Calculated properties

## BeZnCd4Se6 (Cm), on the lattice of BeZnCd4S6
r2SCAN results
remark: without LO-TO splitting
top optical phonon: 569 cm⁻¹

## wurtzite BeO (P6$_3$mc, hexagonal), +2% [1$\bar{1}$00] uniaxial strain
Tersoff (force field) results
volume: 7.5 Å³ per atom
experiment: unstrained BeO (P63mc): volume = 6.90 Å³/atom (diffraction)

## Sr$_2$Sc$_2$O$_5$ (C2/m, monoclinic)
N12 results
remark: without LO-TO splitting
top optical phonon: 613 cm⁻¹

## ordered Ba$_{0.75}$Sr$_{0.25}$ZnIn (Pm, monoclinic)
r2SCAN results
energy of formation: -0.42 eV per atom

## Mg$_2$SnPbPAs$_3$ (P1, triclinic)
optB86b-vdW results
volume: 28.1 Å³ per atom

## Li$_3$LuBr$_6$ (R3, rhombohedral)
r2SCAN results
density: 4.381 g/cm³
mean distance to the nearest neighbour: 2.687 Å
lattice constant a: 6.842 Å
lattice constant c: 18.94 Å
mean distance from the Li site to its 6 nearest neighbours: 2.769 Å

## ordered Ga$_{0.5}$Al$_{0.5}$N (P$\bar{4}$m2, tetragonal), -0.8% isotropic strain within the (001) plane
HSE06 results
computed band gap: 4.14 eV

## B2 VRu (Pm$\bar{3}$m, cubic)
LDA results
density of states within about 0.2 eV of the Fermi level: 1.649 states/eV per atom
mean Fermi velocity: 2.974 10⁵ m/s